Q: What does r2SCAN+rVV10 give for hexagonal Mo3NaTe3 in P63/m?
A: The formation enthalpy is -0.49 eV/atom.

Q: What does DFT-HSE06 give for monoclinic GeS3Si in P21/c?
A: The calculated minimum direct band gap is 3.09 eV and the bandgap calculated with spin–orbit coupling (SOC) is 3.07 eV.

Task: estimate the RPBE result for the (210) surface plane of orthorhombic Ni2Si in Pnma.
Answer: DFT-RPBE COOH adsorption energy -0.64 eV, DFT-RPBE HCOO adsorption energy -1.24 eV and RPBE adsorption energy difference (COOH minus HCOO) 0.606 eV

Q: What does r2SCAN+U give for trigonal Mg2O3V in P-3m1?
A: The volume per atom is 9.5 Å3/atom.

Task: estimate the DFT (LDA) result for tetragonal HfNTa2 in P4/nmm.
Answer: volume per atom 14.5 Å3/atom

Task: estimate the r2SCAN+rVV10 result for Pb3(BO3)2 in R-3.
Answer: bulk modulus K 31 GPa

Q: What does DFT-r2SCAN give for trigonal C5N6 in P3221?
A: The flatness of the minimum-surface-energy crystal shape is 1.

Task: estimate the DFT-HSE06 result for monoclinic Ag2In2S3Te in C2.
Answer: calculated energy band gap 1.30 eV

Q: What does DFT-r2SCAN give for orthorhombic FNTi in Pmmn?
A: The electron density-of-states effective mass is 2.31 m_e, the hole density-of-states effective mass is 1.45 m_e, the smallest splitting between the lowest and next conduction bands near the conduction band minimum is 0.66 eV, the minimum directional electron effective mass is 0.49 m_e, the energy separation between the CBM and the opposite-spin conduction band edge is 0.00 eV and the splitting between the lowest and next conduction bands at the conduction band minimum is 0.78 eV.

Q: What does DD-r2SCANH with spin-orbit coupling give for monoclinic O6Sr2TaY in P21/c?
A: The Eg^dir − Eg (DD-r2SCANH) is 0.04 eV.

Task: estimate the DFT-r2SCAN result for the (103) surface plane of orthorhombic GeSc3Se2 in Immm.
Answer: γ_surf 0.68 J m⁻²

Task: estimate the DFT-r2SCAN result for orthorhombic CaIn2S4 in Imma.
Answer: volume per atom 24.2 Å3/atom
When CaIn2S4 (Fd-3m) is measured, the volume is 22.33 Å³/atom (diffraction).

Q: What does HSE06 (on a learned potential's structures, which DFT didn't relax again where its forces were small, with any size correction from that potential's own relaxations, and in HSE06's lattice) give for tetragonal Ba2HfO6Ti in P4mm?
A: The 3D migration barrier of interstitial H (HSE06) is 0.648 eV.

Task: estimate the DFT-r2SCAN result for SmAuAs2 in Pnma.
Answer: volume per atom 21.4 Å3/atom

Task: estimate the r2SCAN+rVV10 result for monoclinic In2Mg3Sr in C2/m.
Answer: G 20 GPa and elastic modulus 51 GPa

Q: What does DFT-r2SCAN give for tetragonal Ge2Pt2Th in P4/nmm?
A: The net magnetization is 0.00 μB per atom.

Q: What does DFT-HSE06 give for cubic C4NiO4 in Pa-3?
A: The calculated energy band gap is 5.27 eV.

Q: What does r2SCAN+rVV10 give for a neutral Te vacancy in Cu2MgSiTe3S in Cm?
A: The vacancy-induced Δμ_tot is 0.00 μB.

Q: What does r2SCAN+rVV10 give for YInSe3 in R3m?
A: The exfoliation energy normalised by in-plane area is 24.4 meV/Å².

Task: estimate the DFT-r2SCAN result for the (111) surface plane of tetragonal AlNbPd6 in P4/mmm.
Answer: work function Φ 4.58 eV

Task: estimate the DFT-r2SCAN result for LaCoPO in P4/nmm (remark: the magnetic order is undecided).
Answer: net magnetization 0.14 μB per atom
Measurements on it find a saturation moment per atom of 0.075 μB (1111-type tetragonal, powder, 5 K, SQUID dc magnetization).

Task: estimate the DFT-HSE06 result for rhombohedral MgO3Zr in R-3.
Answer: calculated energy band gap 6.23 eV

Task: estimate the band alignment in G0W0 (on r2SCAN's bands) result for the (100) surface plane of tetragonal AlGaSb2 in P-4m2.
Answer: ionization energy (G0W0) 5.46 eV, G0W0 electron affinity 4.19 eV, G0W0 driving force for photocatalytic hydrogen evolution at pH 7 -0.17 eV, G0W0 driving force for oxygen evolution at pH 7 0.20 eV and limiting driving force for water splitting at pH 7 on the most stable surface (G0W0) -0.17 eV

Q: What does r2SCAN+U give for trilayer nickelate La4Ni3O8?
A: The G is 60 GPa and the elastic modulus is 159 GPa.